Calculated properties

## MgFeSiO4 [Imma]
r2SCAN results
calculated energy gap: 0.84 eV

## trigonal CuMoTe₂Cl [P3̄m1]
DD-r²SCANH with spin-orbit coupling results
calculated energy gap: 1.20 eV

## orthorhombic CsFe₂TeSe₂ [Cmcm]
HSE06 results
calculated energy gap: 1.73 eV

## Rb2LuInBr6 [Pc]
HSE06 results
calculated energy gap: 4.30 eV

## cubic Li₂BeF₄ [Fd3̄m]
r²SCAN+rVV10 results
calculated energy gap: 10.10 eV

## orthorhombic TlIO₃ [Pnma]
HSE06 results
calculated energy gap: 3.66 eV

## Ca2NiIrI [P-6m2]
r2SCAN results
calculated energy gap: 0.00 eV

## tetragonal ThB₄ [P4/mbm]
PBE results
calculated energy gap: 0.00 eV

## rhombohedral Cs₃Ag₃As₂ [R3̄m]
HSE06 results
calculated energy gap: 2.00 eV

## Cu2SiSe3 [Cmc21]
HSEsol results
calculated energy gap: 1.80 eV

## orthorhombic Cs₂BaBr₄ [Pbam]
r²SCAN+rVV10 results
calculated energy gap: 4.78 eV

## tetragonal CaAl₂S₄ [I4̄]
HSE06 results
calculated energy gap: 5.13 eV
expt.: CaAl2S4 (Fddd): optical gap = 4.83 eV (at 13 K, by optical absorption, on a single crystal)